First-principles data

Er7Ni2Te2 (space group Imm2, orthorhombic) was studied in PBE, where its V/N equals 25.6 A^3/atom. As measured, it has a volume of 25.26 Å³/atom (110 K, diffraction).
Within HSE06, orthorhombic NaClO4 (space group Cmcm) is found to have a calculated smallest direct band-gap energy E_g,dir of 8.37 eV.